Computed values

We ran r2SCAN+rVV10 on V$_{2}$Pd$_{3}$Au$_{3}$ (Fmmm) and found that its DOS within ~0.2 eV of E$_{F}$ is 0.568 states/eV per atom, its spin polarization near the Fermi level is 86.35 % and its maximum atom-resolved spin moment is 2.393 μ_B.
When FeZn$_{2}$Al$_{3}$Ga$_{3}$ (P-62m) is calculated with PBEsol+SOC, the DOS within ~0.2 eV of E$_{F}$ is 0.457 states/eV per atom.
When Mg3Ni2PdGa3 (P-6) (-1% uniaxial strain along [11-20]) is calculated with vdW-DF, the DOS within ~0.2 eV of E$_{F}$ is 0.430 states/eV per atom.
When LiRuPb$_{2}$O$_{6}$ (R3) is calculated with PBEsol (remark: doubtful), the formation enthalpy is -1.2 eV/atom.
When CrHfF6 (I4/mmm) (spins alternating (001) planes) is calculated with SCAN+rVV10, the net spin moment is 0.0 μ_B/atom.
We ran r2SCAN on Y2PdMn3In4 (P-4m2) and found that its DOS within ~0.2 eV of E$_{F}$ is 0.534 states/eV per atom, its spin polarization near the Fermi level is -4.58 % and its maximum atom-resolved spin moment is 4.317 μ_B.
When In2ZrCl6 (P-31m) is calculated with vdW-DF-cx, the harmonic mean of the directional hole effective masses is 0.533 m_0, the elastic constant C$_{11}$ is 32.54 GPa, the elastic constant C$_{12}$ is 27.82 GPa, the elastic constant C$_{13}$ is 8.03 GPa and the elastic constant C$_{33}$ is 27.09 GPa.
We ran HSE06 on SrAg$_{2}$Te$_{2}$ (I4/mmm) and found that its calculated band gap E$_{g}$ is 1.3 eV.
We ran HSE06 on Zr$_{2}$Fe$_{2}$RhPdAl$_{2}$ (P-4m2) (lattice fixed to that of Ti$_{2}$Fe$_{2}$RhPdAl$_{2}$) and found that its calculated band gap E$_{g}$ is 0.0 eV.
When BaMnAs2 (I4/mmm) (at 1.5 GPa) is calculated with HSE06, the calculated band gap E$_{g}$ is 0.0 eV.
We ran PBEsol on Gd$_{2}$B$_{3}$C$_{2}$ (Cmmm) (under uniaxial strain of -0.75% in the [001] direction) and found that its net spin moment is 2.0 μ_B/atom.
When ZnWO4 (I41/a) is calculated with r2SCAN, the formation enthalpy is -2.0 eV/atom. In the lab, ZnWO4 (P2/c) shows a formation enthalpy of -1231 kJ/mol (298 K, Kubaschewski's thermochemical tables).